DFT-PBE run on cubic Co₃O₄, neutral Hᵢ, simulation box of 28 atoms (remark: doubtful) finished: theoretical gap between the highest occupied and lowest unoccupied levels = 0.000 eV
DFT-PBEsol run on wurtzite AlAs [#186], Te_As, sublattice concentration 1/18 finished: lattice parameter along the a axis = 4.052 Å, unit-cell parameter c = 6.540 Å, avg. dopant–NN distance (4 neighbors) = 2.693 Å, volume change per atom = 1.454 %
rSCAN run on Si₄C [#119], Sb_Si (site 5 of 5), dopant: Sb, 6.25% finished: electronic density of states near the Fermi level (within about 0.4 eV) = 0.132 states/eV per atom
DFT-PBEsol run on YSc₂N₃ [#71], (010) slab, film thickness 6.9 Å (remark: doubtful: the gap is so narrow that the bands may be crossed or inverted) finished: theoretical Eg^dir = 0.073 eV
BLYP run on NiAs-type CrSe [P63/mmc], (10-10) surface, 9.8 Å film (remark: not the ground state) finished: workfunction = 4.25 eV
DFT-PBEsol run on Ba₃Ge₂ [#96] finished: theoretical Eg^dir = 0.409 eV
PBE+D3(BJ) run on Td-WSe₂ [#31], sheet, 1 layer thick finished: mean nearest-neighbour (NN) spacing = 2.550 Å, vertical height h between the lowest and highest atoms = 3.788 Å, lattice parameter along the a axis = 3.264 Å, lattice constant b = 5.903 Å
optB86b-vdW run on CsCl-type ScCu, (110) slab, film thickness 4.6 Å finished: electronic density of states near the Fermi level (within about 0.2 eV) = 1.102 states/eV per atom
DFT-PBEsol run on K2PdAs2 [Cmcm] finished: G_Hill = 12.33 GPa, Hill Young's modulus EH = 31.36 GPa, Poisson's ratio from the Hill-averaged bulk and shear moduli = 0.272, longitudinal wave velocity of the polycrystalline aggregate = 3.121 km/s, transverse sound velocity vt of the polycrystalline aggregate = 1.748 km/s, θD from elastic constants = 191.8 K
DFT-PBEsol run on WNbS3Te [P3m1] (remark: doubtful) finished: electronic density of states near the Fermi level (within about 0.4 eV) = 0.481 states/eV per atom
rev-vdW-DF2 run on hexagonal WN [#187], (11-20) slab, film thickness 8.5 Å finished: workfunction = 4.74 eV; vs observed: WN (phase not stated): work function 5 eV (capacitor top electrode material)
PET-OMat-S (machine-learned potential) run on Zn₃S₂Se [#8], neutral V_Zn (site 1 of 6), 36-atom supercell, referenced to the pure elements finished: energy of formation = 3.47 eV
DFT-PBEsol run on HfTiO4 [Pmma], (100) surface, 7.8 Å film finished: surface energy σ = 0.84 J m-2
PET-OMat-S (machine-learned potential) run on Pb₃SeTe₂ [#164] finished: ΔHf = -0.46 eV per atom
rev-vdW-DF2 run on Ga₄Te₂SeS [#8] finished: ΔHf = -0.44 eV per atom
DFT-PBE run on TiO2 [P3121], Nb substituting for Ti, 1 in 9 finished: theoretical widest gap in the density of states around EF = 3.428 eV, theoretical gap between the highest occupied and lowest unoccupied levels = 0.000 eV; vs observed: undoped TiO2 (phase not stated): band gap 3.1 eV (approximate)
PBE+D3(BJ) run on ZrSn₃S₃Se₅ [#6], neutral V_S (next to 1 Sn and 2 Zr), 24-atom supercell, referenced to the pure elements finished: energy of formation = 2.15 eV
DFT (r2SCAN) run on alpha-Bi₂Pd [#12] finished: electronic density of states near the Fermi level (within about 0.2 eV) = 0.345 states/eV per atom
WC run on Cd₂AsPSe₆, neutral Se_Cd (site 2 of 2) in a sheet, simulation box of 30 atoms (remark: doubtful) finished: electron affinity = 4.87 eV
DFT-PBEsol run on SnSi₄C₂Ge₃ [#8], (010) slab, film thickness 3.6 Å finished: mean nearest-neighbour (NN) spacing = 1.990 Å, distance between the top and bottom atomic planes of the slab = 3.122 Å, shortest interatomic distance d_min = 1.779 Å
DFT-PBEsol run on CoNiGeSi [#25], (110) slab, film thickness 6.7 Å finished: workfunction = 4.78 eV
DFT-PBEsol run on rock-salt HfN [Fm-3m] finished: volume per atom = 11.4 Å3/atom; vs observed: volume 11.53 Å³/atom (diffraction)
DFT-PBE run on ScGaO₃ [#161] finished: ΔHf = -2.64 eV per atom
DFT (LDA) run on V₃Sb₂ [#166] finished: volume per atom = 17.0 Å3/atom